Computed values

| crystal | symmetry | case | functional | remark | result | measured |
|---|---|---|---|---|---|---|
| In2GaTe3 | #164 | - | optB86b-vdW | - | average DOS within approximately ±0.2 eV of the Fermi level 0.399 states/eV per atom | - |
| MgAu5Al | #123 | - | GGA-PBEsol | - | min. optical phonon freq. at Γ (imag. as negative) 60.25 1/cm; ρph(300 K) in the ab plane 8.417 μΩ cm; ρc (phonon-limited, 300 K) 7.433 μΩ cm; electron-phonon interaction constant lambda 0.380; average distance an electron travels between collisions at 300 K 12.92 nm | - |
| BaAu2Zn2 | #139 | - | WC | doubtful: it includes the strain energy of another functional's geometry | formation energy per atom -0.5 eV atom⁻¹ | - |
| EuAs2O4I | P4/mmm | - | r2SCAN meta-GGA | - | formation energy per atom -1.6 eV atom⁻¹ | - |
| GaAl3N4 | #38 | ε_[100] = +1%, uniaxial | HSE06 hybrid DFT | - | computed band gap 4.5 eV | Al0.75Ga0.25N (alloy, wurtzite, P63mc): band gap 5.25 eV (film, 300 K, deep-UV photoluminescence) |
| YAsV2O8 | I-4m2 | - | vdW-DF3-opt2 | - | V/N 13 Å³ per atom | - |
| MoCl3 | #167 | - | GGA-PBEsol | - | min. optical phonon freq. at Γ (imag. as negative) 110.1 1/cm | - |
| CaAg2Sn3 | P6/mmm | - | GGA-PBEsol | - | formation energy per atom -0.2 eV atom⁻¹ | - |